DFT results

We ran r2SCAN on Ga3PAs2 (space group I-4m2) (remark: without LO-TO splitting) and found that its ω_max(Γ) is 355 1/cm. We ran AM05 on ordered GeS0.5Se0.25Te0.25 (space group R3m) and found that its computed lowest direct band-gap energy E_dir is 0.670 eV. We ran r2SCAN on Na2CO3 (space group P2_1/m) (remark: doubtful) and found that its hole effective mass (harmonic mean over directions) is 5.060 m_e. We ran LDA on HgBrI (space group Cmc2_1) and found that its computed lowest direct band-gap energy E_dir is 1.576 eV. In the lab, HgBrI (alloy, Cmc21) shows a band gap of 2.7 eV (approximate absorption edge from UV-vis diffuse reflectance). We ran LDA+U on cubic CaTiO3 (space group Pm-3m) and found that its computed bandgap is 2.13 eV. As measured, CaTiO3 (orthorhombic perovskite, Pnma) has a band gap of 3.62 eV (powder, 300 K, UV-vis diffuse reflectance). We ran PET-OMat-S (machine-learned potential) on U2RuGa8 (space group P4/mmm) (under uniaxial strain of +2.4% in the [001] direction) (remark: not the ground state) and found that its V/N is 18.9 Å3/atom. Measurements on unstrained U2RuGa8 (P4/mmm) find a volume of 18.53 Å³/atom (diffraction). When Sn3Zn3SeTe5 (space group P2/m) is calculated with PET-OMAD-S (machine-learned potential), the Hill shear modulus is 20.48 GPa, the E_VRH is 54.19 GPa, the Poisson's ratio (Voigt–Reuss–Hill average) is 0.323, the speed of sound (longitudinal, polycrystalline) is 3.386 km/s, the aggregate shear-wave velocity V_S is 1.732 km/s and the θ_D from elastic constants is 195.7 K. We ran HSE06 on Na4WO5 (space group I4) and found that its computed bandgap is 5.27 eV. When Fe3Te4 (space group C2/m) is calculated with PET-OMat-S (machine-learned potential) (remark: not the ground state), the Hill shear modulus is 43.27 GPa, the E_VRH is 108.4 GPa, the Poisson's ratio (Voigt–Reuss–Hill average) is 0.253, the speed of sound (longitudinal, polycrystalline) is 4.027 km/s, the aggregate shear-wave velocity V_S is 2.317 km/s and the θ_D from elastic constants is 282.4 K. When Al7P2As3N2 (space group R3m) is calculated with PBEsol, the formation enthalpy is -0.47 eV per atom. We ran LDA+SOC on VMn2Ge (space group P4/mmm) and found that its net magnetization is 0.20 μB/atom. We ran r2SCAN on rhombohedral BiFeO3 (under +5.4% shear between [0001] and [11-20]) (remark: doubtful: two programs disagree under PBEsol) and found that its average electron effective mass is 3.74 m_e. When InAl5P2As4 (space group P3m1) is calculated with r2SCAN, the average electron effective mass is 0.35 m_e. We ran PET-OMAD-S (machine-learned potential) on Tl2Al2SeS3 (space group C2/m) and found that its lowest zone-center optical phonon frequency (negative if imaginary) is -27.48 1/cm. When Na2SnCl4 (space group Cmmm) (on the lattice of Na2SnBr4) is calculated with PBEsol, the hole effective mass (harmonic mean over directions) is 2.555 m_e, the Hill shear modulus is 5.38 GPa, the E_VRH is 13.06 GPa, the Poisson's ratio (Voigt–Reuss–Hill average) is 0.213 and the speed of sound (longitudinal, polycrystalline) is 2.489 km/s. We ran HSE06 on alpha-cristobalite GeO2 (space group P41212) (-0.8% uniaxial strain along [110]) and found that its computed lowest direct band-gap energy E_dir is 5.333 eV and its hole effective mass (harmonic mean over directions) is 2.649 m_e. Experiment gives unstrained GeO2 (rutile, P42/mnm) an optical gap of 5.35 eV (direct-allowed transition).